First-principles data

Ni2NbAl [Fm-3m], (110) surface, no spin by DFT (r2SCAN) => work function φ 4.33 eV
LiInTi2O6 [Pmc21] by DFT (r2SCAN) => calculated energy band gap 3.57 eV
WOs [Pmma, orthorhombic] by DFT (r2SCAN) => ΔEf 0.12 eV per atom
BaSeF [C2/m, monoclinic] by DFT (r2SCAN) => energy width ΔE of the transparent range above the lowest plasmon resonance 0.49 eV, width of the hyperbolic energy window 1.84 eV, chroma 56, CIE L* 53, red–green coordinate a* 42, b* 37
BAsO₃ [R3, rhombohedral] by r²SCAN+rVV10 => ΔEf -1.86 eV per atom
BePt₃S₄ [P4₂/mmc, tetragonal] by DFT (r2SCAN) => ΔEf -0.68 eV per atom
purple plague (AuAl₂) [Fm3̄m, cubic], spin-orbit: if heavy by derived from the Boltzmann equation for a metal (on r²SCAN's electron-phonon coupling, with PBEsol's spin-orbit correction) => κel(300 K) 102 W/m·K
MoTeSe [P6₃mc, hexagonal] by r²SCAN+rVV10 => ΔEf -0.51 eV per atom
HoAlB₄ [P6/mmm, hexagonal] by DFT (r2SCAN) => crystal density 6.52 g/cm3, decomposition energy ΔEd (compound minus competing phases) 204 meV atom⁻¹, N(EF) 0.20 per eV per atom
AlN [P6₄22, hexagonal] by DFT (r2SCAN) => cell volume per atom 9.4 Å^3/atom; vs experimental value: AlN (P63mc): volume 10.43 Å³/atom (diffraction)
LiNbO₂ [P6₃/mmc, hexagonal], temperature: 300 by Boltzmann equation in r²SCAN => isotropic average of the lattice thermal conductivity tensor at room temperature (Boltzmann transport, r2SCAN meta-GGA) 20.12 W/m·K, minimum over directions of the r2SCAN lattice thermal conductivity (LTC) at room temperature 5.30 W/m·K, max-to-min anisotropy ratio of the phonon thermal conductivity at room temperature from r²SCAN BTE calculations 5.20, r2SCAN BTE mode-averaged phonon linewidth normalized by frequency at room temperature 1.62 %, coherence fraction κC/(κP + κC) at room temperature from r2SCAN BTE calculations 0.83 %
cubic perovskite BaSiO₃, (100) surface plane by DFT (r2SCAN) (remark: perhaps lowered by a distortion) => surface formation energy 0.57 J/m2
RbB4N4 [P-6m2] by r²SCAN+rVV10 => energy width ΔE of the transparent range above the lowest plasmon resonance 3.48 eV, width of the hyperbolic energy window 0.66 eV, chroma 19, CIE L* 47, red–green coordinate a* -1, b* 19
Y₄Ta₁₉Bi₄Sb₆O₄ [P1, triclinic] by r²SCAN+rVV10 => cell volume per atom 19.3 Å^3/atom
PbIn2S4 [Pnma] by hybrid DFT (HSE06) => calculated direct band gap 2.43 eV
BaW6Te6 [P-6], (21-30) surface by r²SCAN+rVV10 => surface formation energy 0.39 J/m2